Crystal & Symmetry & System & experimental value & Functional & Remark & Result \\
\hline
NiPt$_2$Ta & #119 & - & - & PBEsol+DMFT & - & largest lasting moment of a d shell in the paramagnet 0.047 μB; largest instantaneous moment of a d shell 1.028 μB; mass enhancement of the quasiparticles 1.110 \\
Al$_4$O$_8$Si & #12 & - & - & DFT-PBEsol & - & elastic Debye temperature 867.6 K \\
AgBaSn & #129 & - & - & r2SCAN+SOC & - & density of states within about 0.2 eV of the Fermi level 0.647 states/eV per atom \\
Cd$_3$S$_5$Zn$_2$ & #160 & - & - & DFT-r2SCAN & - & static dielectric constant 9.1 \\
Cs2TeS2 & Cmc21 & - & - & DFT-PBEsol & doubtful & mean electronic relative permittivity 6.108; long-wavelength refractive index (mean over directions) 2.471 \\
Al$_2$PtSr & #166 & - & - & DFT-r2SCAN & - & density of states within about 0.2 eV of the Fermi level 0.688 states/eV per atom; mean Fermi velocity 4.121 10⁵ m/s; Drude plasma energy (mean over directions) 4.617 eV; Drude plasma energy (in the basal plane) 5.404 eV; Drude plasma energy (along c) 2.351 eV; resistivity times mean free path, ρλ (mean over directions) 14.22 10⁻¹⁶ Ω m² \\
Mo$_2$RuTi & #216 & at 9 GPa & - & DFT-PBEsol & without LO-TO splitting & highest zone-center phonon 263 cm⁻¹ \\
AgAlS$_4$Sn & #82 & - & - & DSH & - & calculated smallest direct gap 3.462 eV \\
LuMo$_5$ & #123 & +1% axial strain in the [100] direction & - & TM & - & density of states within about 0.2 eV of the Fermi level 0.761 states/eV per atom; energy relative to the unstrained cell 1.569 meV/atom; uniaxial stress, positive in tension 2.929 GPa \\
HfMg$_2$O$_4$ & #12 & - & - & DFT (LDA) & - & formation energy -3.30 eV per atom \\
Ba$_4$Po$_3$S & #221 & - & - & DFT-HSE06 & - & calculated smallest direct gap 2.236 eV \\
C$_6$MoNbSi$_4$ & #156 & - & - & HSE12s & - & volume 11.2 Å³ per atom \\
Cd4ZnSeTe4 & I-4m2 & -2.25% biaxial strain in the (001) plane, other dimensions held & - & DFT-HSE06 & without LO-TO splitting & highest zone-center phonon 195 cm⁻¹ \\
CoCu2 & P-3m1 & - & - & DFT-HSE06 & - & calculated band gap 0.00 eV \\
CTa$_2$Zn & #160 & - & - & DFT-HSE06 & without LO-TO splitting & highest zone-center phonon 706 cm⁻¹ \\
OPb$_3$Sn & #221 & - & - & DFT-r2SCAN & - & density of states within about 0.2 eV of the Fermi level 0.222 states/eV per atom \\
GaIn$_2$NSb$_2$ & #156 & - & - & DFT-r2SCAN & - & volume 25.9 Å³ per atom \\
luzonite Ga3AlAs4 & P-43m & - & Ga0.75Al0.25As (alloy, F-43m): band gap 1.81 eV (film, 300 K, direct, reflectivity) & PBEsol+SOC & - & calculated band gap 0.64 eV \\
Cd$_3$S$_4$SeZn$_2$ & #160 & ε = -1.5% along [11$\bar{2}$0], all other strain components zero & - & DFT-HSE06 & - & calculated band gap 1.71 eV \\
TiNiSi4 & P4/mmm & - & - & DFT-r2SCAN & - & volume 14.6 Å³ per atom \\
Zr3Au2In & P4/mmm & - & - & DFT-PBEsol & - & lowest optical phonon at the zone centre (negative if imaginary) 60.89 cm⁻¹; resistivity from phonons at 300 K (in the basal plane) 25.16 μΩ cm; resistivity from phonons at 300 K (along c) 36.11 μΩ cm; electron-phonon coupling constant λ 0.583; electrons' mean free path at 300 K 4.313 nm \\
KRb4CuO2Se & P4/mmm & - & - & PBEsol+U & - & calculated smallest direct gap 1.155 eV \\
AgCaClTe & #166 & - & - & r2SCAN+D3(BJ) & - & formation energy -1.53 eV per atom \\
Al$_2$BGaN$_4$ & #121 & - & - & vdW-DF2 & - & hole mass (harmonic mean over directions) 0.621 m_e \\
CaGa$_2$N$_4$Si & #121 & - & - & AFQMC & - & cohesive energy 4.907 eV/atom \\
AlGaSTe & #156 & -0.8% biaxial strain parallel to (0001) & - & rev-vdW-DF2 & - & energy relative to the unstrained cell 1.053 meV/atom; mean in-plane stress, positive in tension -0.800 GPa \\
Sc5Y3N8 & P4mm & - & - & DFT-PBEsol & - & formation energy -1.92 eV per atom \\
La4Au2O & I4/mmm & - & - & DFT-PBEsol & - & elastic constant C33 117.4 GPa; elastic constant C44 14.20 GPa; Poisson's ratio (Hill average) 0.368; longitudinal speed of sound in a polycrystal 3.445 km/s; transverse speed of sound in a polycrystal 1.576 km/s; elastic Debye temperature 178.4 K \\
PtTe & #166 & +1.2% axial strain in the [1$\bar{1}$00] direction & unstrained PtTe (R-3m): volume 22.65 Å³/atom (diffraction) & rVV10 & - & volume 24.5 Å³ per atom \\
Br$_3$CsPb & #63 & - & Br3CsPb (Pnma): volume 39.83 Å³/atom (diffraction) & DFT (LDA) & doubtful: it relaxed to a cell whose proportions differ from the given one's by over 8% & volume 34.6 Å³ per atom \\
Al$_3$Mn$_2$Ru & #123 & - & - & DFT-r2SCAN & - & density of states within about 0.4 eV of the Fermi level 0.435 states/eV per atom; spin polarisation near the Fermi level -25.12 %; largest spin moment on one atom 3.177 μB \\
Sb$_2$Se$_2$Te & #160 & - & - & r2SCAN+rVV10 & - & lowest optical phonon at the zone centre (negative if imaginary) 45.48 cm⁻¹ \\